DFT results

compound	symmetry	system	experimental value	functional	remark	result
rhombohedral Hf2InC (hafnium indium carbide)	R3m, No. 160	-	-	LDA	-	(ρλ)_ab 15.20 10⁻¹⁶ Ω m²; ρλ product along [001] 134.2 10⁻¹⁶ Ω m²
rhombohedral FrRb2Ag3As2 (francium rubidium silver arsenide)	R-3m, No. 166	-	-	r2SCAN	-	lowest zone-center optical phonon frequency (negative if imaginary) 42.08 cm^-1
triclinic Br1 Cl2 Cu2 Hg1 I1	P1, No. 1	(001) in-plane biaxial strain of +1.6%	-	DD-RSH-CAM	-	calculated Eg (direct) 2.838 eV
rhombohedral LiYS2 (lithium yttrium sulfide)	R-3m, No. 166	-	-	LMBJ	-	calculated Eg (direct) 3.672 eV
tetragonal intermetallic MnFe2Ni3	P4/mmm, No. 123	-	-	PET-OMat-S (machine-learned potential)	-	lowest zone-center optical phonon frequency (negative if imaginary) 129.0 cm^-1
CdI2-type SiS2	P-3m1	-	SiS2 (bulk chain structure of edge-sharing tetrahedra, Ibam): highest zone-centre phonon 630 cm⁻¹ (Raman)	rev-vdW-DF2	without LO-TO splitting	highest-frequency Γ mode without LO–TO splitting 559 cm^-1
trigonal intermetallic W2Cu	P-3m1, No. 164	-	-	LDA	without LO-TO splitting	highest-frequency Γ mode without LO–TO splitting 199 cm^-1
rhombohedral intermetallic SrMgInZn	R3m, No. 160	-	-	PBEsol	without LO-TO splitting	highest-frequency Γ mode without LO–TO splitting 257 cm^-1
CrB-type VB	Cmcm, No. 63	-	resistivity 35 μΩ cm (approximate)	r2SCAN	-	ρ(300 K) 10 uOhm cm
tetragonal MgZnO2 (magnesium zinc oxide)	P4/mmm, No. 123	-	-	PBEsol	-	V/N 10 Å3/atom
cubic Ca2Sn	-	+1% strain applied along the [001] axis	unstrained Ca2Sn (PbCl2 type, Pnma): band gap 0.9 eV	PBEsol+SOC	-	calculated Eg (direct) 0.568 eV
YCrO3	R-3c	-	-	PBEsol	not the ground state	ΔEf -2.8 eV atom⁻¹
monoclinic Ga1 In3 P1 Sb3	Pm, No. 6	-	-	LDA	-	lowest zone-center optical phonon frequency (negative if imaginary) 27.69 cm^-1
cubic CaAgP (calcium silver phosphide)	F-43m, No. 216	-	-	PBEsol	-	ΔEf -0.5 eV atom⁻¹
orthorhombic NaKTl2Br4 (sodium potassium thallium bromide)	Cmmm, No. 65	-	-	PBEsol	-	calculated E_gap 2.0 eV
tetragonal Ge1 Mn2 Si1 Y1	I4mm, No. 107	-	-	SevenNet-0 (machine-learned potential)	without LO-TO splitting	highest-frequency Γ mode without LO–TO splitting 339 cm^-1